First-principles data

Task: estimate the BEEF-vdW result for NiIn2 (P4/mmm).
Answer: elastic constant C13 47.95 GPa, elastic constant C33 126.7 GPa, elastic constant C44 24.36 GPa, Poisson's ratio (Hill average) 0.298, longitudinal speed of sound in a polycrystal 3.796 km/s and transverse speed of sound in a polycrystal 2.037 km/s

Task: estimate the DFT-PBEsol result for LaTaN₂Se (P4mm).
Answer: elastic constant C13 75.88 GPa, elastic constant C33 129.2 GPa, elastic constant C44 23.78 GPa, Poisson's ratio (Hill average) 0.325, longitudinal speed of sound in a polycrystal 4.758 km/s and transverse speed of sound in a polycrystal 2.423 km/s

Task: estimate the DFT-HSE06 result for CsScCdI6 (P312).
Answer: elastic constant C13 6.77 GPa, elastic constant C33 10.28 GPa, elastic constant C44 3.50 GPa, Poisson's ratio (Hill average) 0.326, longitudinal speed of sound in a polycrystal 1.970 km/s and transverse speed of sound in a polycrystal 1.000 km/s

Q: What does DFT-PBEsol give for Sr₂AgO₂I (R3̄m)?
A: The elastic constant C13 is 30.92 GPa, the elastic constant C33 is 83.57 GPa, the elastic constant C44 is 14.76 GPa, the Poisson's ratio (Hill average) is 0.336, the longitudinal speed of sound in a polycrystal is 3.832 km/s and the transverse speed of sound in a polycrystal is 1.905 km/s.

Q: What does DFT-PBEsol give for BeZnSi₂As₄ (I4̄)?
A: The elastic constant C13 is 54.98 GPa, the elastic constant C33 is 127.3 GPa, the elastic constant C44 is 64.39 GPa, the Poisson's ratio (Hill average) is 0.234, the longitudinal speed of sound in a polycrystal is 5.723 km/s and the transverse speed of sound in a polycrystal is 3.374 km/s.

Task: estimate the DFT-HSE06 result for LiIrSe₂ (R3̄m).
Answer: elastic constant C13 32.83 GPa, elastic constant C33 62.79 GPa, elastic constant C44 12.86 GPa, Poisson's ratio (Hill average) 0.311, longitudinal speed of sound in a polycrystal 3.511 km/s and transverse speed of sound in a polycrystal 1.838 km/s

Q: What does DFT-HSE06 give for RbAuF₆ (R3̄m)?
A: The elastic constant C13 is 6.41 GPa, the elastic constant C33 is 26.82 GPa, the elastic constant C44 is 4.18 GPa, the Poisson's ratio (Hill average) is 0.312, the longitudinal speed of sound in a polycrystal is 2.091 km/s and the transverse speed of sound in a polycrystal is 1.094 km/s.

Q: What does DFT-r2SCAN give for CaSb₂SnO₆ (R3) (remark: doubtful)?
A: The elastic constant C13 is 35.22 GPa, the elastic constant C33 is 80.14 GPa, the elastic constant C44 is 20.94 GPa, the Poisson's ratio (Hill average) is 0.319, the longitudinal speed of sound in a polycrystal is 4.576 km/s and the transverse speed of sound in a polycrystal is 2.359 km/s.

Q: What does DFT-PBEsol give for CsAgOsO₄ (I4̄)?
A: The elastic constant C13 is 15.56 GPa, the elastic constant C33 is 23.56 GPa, the elastic constant C44 is 3.91 GPa, the Poisson's ratio (Hill average) is 0.376, the longitudinal speed of sound in a polycrystal is 2.188 km/s and the transverse speed of sound in a polycrystal is 0.977 km/s.

Q: What does HSE06+D3(BJ) give for TiSnS2Se2 (P-3m1)?
A: The elastic constant C13 is 14.44 GPa, the elastic constant C33 is 51.16 GPa, the elastic constant C44 is 13.08 GPa and the Poisson's ratio (Hill average) is 0.242.

Q: What does DFT-PBEsol give for Na₃Sr₃P₂Sb (P6̄2m)?
A: The elastic constant C13 is 20.23 GPa, the elastic constant C33 is 82.24 GPa, the elastic constant C44 is 30.32 GPa, the Poisson's ratio (Hill average) is 0.197, the longitudinal speed of sound in a polycrystal is 4.566 km/s and the transverse speed of sound in a polycrystal is 2.806 km/s.

Task: estimate the DFT-r2SCAN result for InAsO₄ (I4₁/amd).
Answer: elastic constant C13 122.6 GPa, elastic constant C33 368.5 GPa, elastic constant C44 67.63 GPa, Poisson's ratio (Hill average) 0.322, longitudinal speed of sound in a polycrystal 6.390 km/s and transverse speed of sound in a polycrystal 3.276 km/s

Task: estimate the DFT-PBEsol result for Zr2O (P-3m1).
Answer: elastic constant C13 114.8 GPa, elastic constant C33 303.1 GPa, elastic constant C44 86.29 GPa, Poisson's ratio (Hill average) 0.283, longitudinal speed of sound in a polycrystal 6.467 km/s and transverse speed of sound in a polycrystal 3.559 km/s

Q: What does DFT-PBEsol give for Ge5HfN8 (R-3m)?
A: The elastic constant C13 is 103.8 GPa, the elastic constant C33 is 390.9 GPa, the elastic constant C44 is 126.2 GPa, the Poisson's ratio (Hill average) is 0.238, the longitudinal speed of sound in a polycrystal is 7.351 km/s and the transverse speed of sound in a polycrystal is 4.312 km/s.

Task: estimate the DFT-PBEsol result for ScInN₂ (R3̄m).
Answer: elastic constant C13 102.0 GPa, elastic constant C33 359.7 GPa, elastic constant C44 85.13 GPa, Poisson's ratio (Hill average) 0.264, longitudinal speed of sound in a polycrystal 7.213 km/s and transverse speed of sound in a polycrystal 4.085 km/s

Task: estimate the DFT-PBEsol result for RbCsZn2As2 (P-3m1).
Answer: elastic constant C13 8.82 GPa, elastic constant C33 50.11 GPa, elastic constant C44 14.64 GPa, Poisson's ratio (Hill average) 0.222, longitudinal speed of sound in a polycrystal 3.655 km/s and transverse speed of sound in a polycrystal 2.184 km/s

Task: estimate the DFT-HSE06 result for Zr2CO (R-3m).
Answer: elastic constant C13 129.1 GPa, elastic constant C33 338.1 GPa, elastic constant C44 127.9 GPa, Poisson's ratio (Hill average) 0.260, longitudinal speed of sound in a polycrystal 7.325 km/s and transverse speed of sound in a polycrystal 4.172 km/s

Q: What does DFT-HSE06 give for K₃H₂F (I4/mmm)?
A: The elastic constant C13 is 8.37 GPa, the elastic constant C33 is 39.03 GPa, the elastic constant C44 is 11.80 GPa, the Poisson's ratio (Hill average) is 0.215, the longitudinal speed of sound in a polycrystal is 4.477 km/s and the transverse speed of sound in a polycrystal is 2.697 km/s.

Task: estimate the DFT-PBEsol result for NaCu₃Se₂ (P3̄m1).
Answer: elastic constant C13 16.46 GPa, elastic constant C33 27.16 GPa, elastic constant C44 15.07 GPa, Poisson's ratio (Hill average) 0.271, longitudinal speed of sound in a polycrystal 3.044 km/s and transverse speed of sound in a polycrystal 1.705 km/s

Task: estimate the DFT-PBEsol result for CuGa3P2S2 (P-4m2).
Answer: elastic constant C13 66.17 GPa, elastic constant C33 122.6 GPa, elastic constant C44 56.35 GPa, Poisson's ratio (Hill average) 0.282, longitudinal speed of sound in a polycrystal 5.789 km/s and transverse speed of sound in a polycrystal 3.191 km/s

Task: estimate the DFT-PBEsol result for Sc₃TiCu₄ (P4/mmm).
Answer: elastic constant C13 85.06 GPa, elastic constant C33 153.5 GPa, elastic constant C44 53.33 GPa, largest spin moment on one atom 0.443 μB, Poisson's ratio (Hill average) 0.321 and longitudinal speed of sound in a polycrystal 5.378 km/s

Q: What does PBEsol+D3(BJ) give for SrCO₃ (R3m)?
A: The elastic constant C13 is 39.27 GPa, the elastic constant C33 is 44.30 GPa, the elastic constant C44 is 24.23 GPa, the Poisson's ratio (Hill average) is 0.263, the longitudinal speed of sound in a polycrystal is 5.060 km/s and the transverse speed of sound in a polycrystal is 2.870 km/s.
In experiments on SrCO3 (Pnma), the longitudinal speed of sound is 5.3 km/s (isotropic average from Brillouin elastic constants) and the transverse speed of sound is 2.8 km/s (isotropic average from Brillouin elastic constants).

Task: estimate the N12 result for In₂AlP₂As (P3m1).
Answer: elastic constant C13 38.33 GPa, elastic constant C33 138.7 GPa, elastic constant C44 32.94 GPa, Poisson's ratio (Hill average) 0.277, Vickers hardness (empirical estimate) 5.680 GPa and longitudinal speed of sound in a polycrystal 5.184 km/s

Task: estimate the DFT-PBEsol result for Al₃AsSb₂ (P6₃mc).
Answer: elastic constant C13 29.72 GPa, elastic constant C33 120.8 GPa, elastic constant C44 24.47 GPa, Poisson's ratio (Hill average) 0.277, Vickers hardness (empirical estimate) 4.598 GPa and longitudinal speed of sound in a polycrystal 4.906 km/s